ordered Ga₀.₂₅Al₀.₇₅P₀.₅Sb₀.₅ (P-4m2); HSE06; calculated smallest direct gap 1.420 eV
HfZrPtSe6 (Cm); evGW0@r²SCAN; calculated smallest direct gap 1.413 eV
Ba₂AlAsO₆ (Fm-3m); HSEsol; calculated smallest direct gap 2.672 eV
BiO₂ (C2/c), -2.4% [100] uniaxial strain, lateral dimensions fixed; LDA; calculated smallest direct gap 1.482 eV [measured: unstrained BiO2 (monoclinic, C2/c): optical gap = 2.0 eV (powder, UV-Vis diffuse reflectance)]
Ca₃Nb₂O₈ (R-3m); LDA; calculated smallest direct gap 4.074 eV
TiO₂ (Pna2₁); AM05; calculated smallest direct gap 3.268 eV [measured: TiO2 (anatase, I41/amd): smallest direct gap = 3.98 eV (experiment quoted from earlier work)]
GePtO₄ (I4₁md); HSE06; calculated smallest direct gap 2.819 eV
ordered BeMg₀.₅Hg₀.₅Se₂ (I-4); SOGGA11-X; calculated smallest direct gap 4.355 eV
Cu₂ZnI₄ (I-42m), under uniaxial strain of +2% in the [100] direction; evGW@r²SCAN; calculated smallest direct gap 3.479 eV [measured: Cu2ZnI4 (I-42m): band gap = 3.1 eV (film, optical absorption)]
GaNbO₄ (I-4m2), at the lattice parameters of AlNbO₄; HSE06; calculated smallest direct gap 3.607 eV
CaAl2Te4 (Cccm); HSE06; calculated smallest direct gap 2.283 eV
Sr₃PtO₄ (I4/mmm), at the lattice parameters of Ba₃PtO₄; HSE06; calculated smallest direct gap 3.460 eV
SrGa₂H₆ (R3m); r²SCAN+D3(BJ); calculated smallest direct gap 2.841 eV
ordered CaS₀.₂₅Se₀.₇₅ (Cmmm), ε_biax = -3.6% in the (001) plane; HSE06; calculated smallest direct gap 2.765 eV
SnGeTiO6 (P312), on the lattice of SnGeSiO6; revPBE0; calculated smallest direct gap 5.752 eV
MgCdSSe (P3m1), at 1 GPa; PBEsol; calculated smallest direct gap 1.273 eV